Simulation summary

crystal, space group, system, theory, remark, mean atomic volume [Å³/atom], measured
potassium hexafluorophosphate, "Fm-3m, No. 225", -, PBEsol, -, 19, KPF6 (Pa-3): volume 14.32 Å³/atom (diffraction)
HfIn2Ga, I-4m2, -, PET-OMat-S (machine-learned potential), -, 21, -
Al5C3N, "P63mc, No. 186", -3% biaxial strain in the (10-10) plane, PET-MAD-S 1.6 (machine-learned potential), -, 11, unstrained Al5C3N (P63mc): volume 11.22 Å³/atom (diffraction)
MgYAlPb2, P3m1, -, r²SCAN+SOC, -, 27, -
β-Co2As2O7, C2/m, at 15 GPa, vdW-DF2, doubtful: the cell isn't fully relaxed, 12, "Co2As2O7 (P-1) at ambient pressure: volume 11.81 Å³/atom (295 K, diffraction)"
ordered Sn0.1Si0.3Ge0.6, "Cm, No. 8", -, HSE06, -, 23, -
BaCaOS, "P63mc, No. 186", -, HSE06, -, 26, -
CuAu2AsTe4, I-42m, -, HSE06, -, 29, -
vanadium disulfide, "R3m, No. 160", -3.6% uniaxial strain along [1-100], rVV10, -, 17, -
Sr4Se3Te, I4/mmm, -, PET-MAD-S 1.6 (machine-learned potential), -, 32, -
YIn3N4, "P-43m, No. 215", -, PBEsol, -, 16, -
ordered Al0.5Ga1.5O3, "Pc, No. 7", -, r2SCAN, -, 9, -
Hf3Sn, "P63/mmc, No. 194", -, PBEsol, -, 21, -
Cd2ZnSeTe2, "Cmc21, No. 36", -, HSE06, -, 31, -
La3Y3Zn3AlGa2, "Imm2, No. 44", -, r²SCAN+SOC, -, 25, -
SrCoO6Cl, "P312, No. 149", -, HSE06, -, 11, -
Cs2BaCaZnSe4, "Cm, No. 8", -, PBEsol, -, 35, -
MgHfN2, "R-3m, No. 166", at 7.5 GPa, HSE06, -, 11, -
InGaSe2Te, "Cm, No. 8", -, LDA, -, 27, -
Pd4Se, "P-421c, No. 114", +2.4% uniaxial strain along [001], PBEsol, -, 15, -
CuIn3As2Se2, "P-4m2, No. 115", -, PET-OMat-S (machine-learned potential), -, 27, -
scheelite-type barium tungstate, -, started as C2/c, PBEsol, -, 16, -
CaNiLiGa, "R3m, No. 160", -, HSE06, -, 19, -
germanium diselenide, "Fdd2, No. 43", -, MACE-MPA-0 (machine-learned potential), -, 31, -